DFT results

Formula, Space group, Case, Theory, Remark, Result, expt.
ordered TiIn0.5Ga0.5, "P4/mmm, tetragonal", -, r2SCAN, -, density of states within about 0.4 eV of the Fermi level 0.677 states/eV per atom, -
CmPd3, Pm-3m, -, r2SCAN+SOC, not the ground state, "density of states within about 0.2 eV of the Fermi level 0.352 states/eV per atom; largest spin moment on one atom 6.576 μB; largest orbital moment on one atom, in size 0.214 μB", -
TmIn3 (1 1 1), "Pm-3m, cubic", 5.3 Å thick film, r2SCAN, doubtful: the cell isn't fully relaxed, computed band gap 0.00 eV, "bulk TmIn3 (Pm-3m): band gap = 0 eV (metallic, no gap)"
InSbO3 (11-20), "R3m, rhombohedral", 11.9 Å thick film, PBEsol, "doubtful: the cells may differ in a second way, such as a distortion that only some of them made, so their differences needn't come from the stated change", computed smallest direct gap 2.820 eV, -
SbTe, "P-3m1, trigonal", "palladium incorporated on the antimony sublattice (site 2 of 3), 1 in every 24 substituted", rVV10, -, computed gap between filled and empty levels 0.000 eV, -
MnPt4Fe2Co3, "P2/m, monoclinic", -, PET-OMat-S (machine-learned potential), -, formation energy -0.12 eV per atom, -
Ta3Si, "P1, triclinic", -, r2SCAN, -, density of states within about 0.4 eV of the Fermi level 0.604 states/eV per atom, -
Hf3RhAu2Al3 (10-10), "P-62m, hexagonal", 17.3 Å thick film, r2SCAN, -, density of states within about 0.2 eV of the Fermi level 0.440 states/eV per atom, -
NbRu5, "Cmmm, orthorhombic", -, PET-OMat-S (machine-learned potential), -, formation energy -0.02 eV per atom, -
LuPb2, I4/mmm, "(100) surface, 11.5 Å film", WC, doubtful: it includes the strain energy of another functional's geometry, surface energy 0.82 J/m², -
Sc2PdAg, "P4/mmm, tetragonal", "neutral silver vacancy, supercell size: 32 atoms, reference: pure elements", OFR2, doubtful: it includes the strain energy of another functional's geometry, formation energy 1.39 eV, -
MnCuFe3Al3, "Imm2, orthorhombic", -, PBEsol, -, density of states within about 0.4 eV of the Fermi level 0.941 states/eV per atom; spin polarisation near the Fermi level -11.12 %; largest spin moment on one atom 2.388 μB; energy of mixing from Mn2Fe3Al3 and Cu2Fe3Al3 in the Immm structure 52.51 meV/atom, -